Computed values

KZr2TeS3 [I4/mmm, No. 139] | r2SCAN+rVV10 | net magnetic moment: 0.0 μB per atom
Mg2Au (112) surface [Pnma, No. 62] | DFT-r2SCAN | surface energy: 0.9 J/m²
Sr2CoTaO6 [Fm-3m, No. 225] | r2SCAN+U | net magnetic moment: 0.0 μB per atom
Ba2Pd2In (011) surface [Fdd2, No. 43] | DFT-r2SCAN | surface energy: 0.6 J/m²
ThAl4 [Imma] | BEEF-vdW | volume: 20 Å³ per atom
EuCuGa3 [I4mm] | DFT-r2SCAN | volume: 19 Å³ per atom [observed: volume 19.39 Å³/atom (293 K, diffraction)]
Nb3Si [Pm-3m], (211) surface | DFT-r2SCAN | work function: 4.2 eV
ZrGaP [P4/nmm, No. 129] | r2SCAN+rVV10 | formation energy: -0.9 eV per atom
CaPt3B [Pm-3m] | r2SCAN+rVV10 | net magnetic moment: 0.0 μB per atom
Ca3Mg3AlSi2 [P-62m, No. 189] | DFT-r2SCAN | volume: 24 Å³ per atom
BaMg2Si2 [I4/mmm, No. 139] | DFT-r2SCAN | volume: 24 Å³ per atom [observed: volume 23.98 Å³/atom (diffraction)]
+1.5%-strained H3C–Si(O)–Si–Br dimer configuration | DFT-PBE | strain and crowding energy: 0.91 eV per dimer